Calculations on SnVS4 in P-3m1, #164 with PBE+D3(BJ) yield a ΔEf of -0.54 eV atom⁻¹.
Calculations on Ti2ZrS6 in P-3m1, #164 (lattice fixed to that of Hf2ZrS6) with PBE yield a calculated band-gap energy of 0.36 eV.
With RPBE, we obtain for zirconium germanate in Pmma, #51 a direction-averaged hole mass mh (harmonic mean) of 2.453 m_e.
Calculations on CoNiAl2 in P2/m with MACE-MPA-0 (machine-learned potential) yield a ΔEf of -0.33 eV atom⁻¹.
With PBE, we obtain for m-hafnium oxide a volume per atom of 11.8 Å3/atom. As measured, it has a volume of 11.53 Å³/atom (diffraction).
With PBE+D3(BJ), we obtain for W3MoSe6Te2 in P3m1, #156 a lattice parameter a of 3.333 Å, a length of lattice vector c of 26.05 Å, a theoretical density of 9.120 g/cm3, a mean nearest-neighbour (NN) spacing of 2.569 Å, a minimum first-shell distance around W of 2.538 Å and a largest W–ligand distance in the first coordination shell of 2.710 Å.
Calculations on tantalum hemicarbide in Fd-3m, #227 with PET-OMat-S (machine-learned potential) yield a ΔEf of -0.52 eV atom⁻¹. In experiments on Ta2C (P-3m1), the formation enthalpy is -51 kcal/mol (298 K).
With PBE+D3(BJ), we obtain for AgAuS in Fddd, #70 (remark: doubtful: the gap is so narrow that the bands may be inverted) a direction-averaged hole mass mh (harmonic mean) of 0.758 m_e.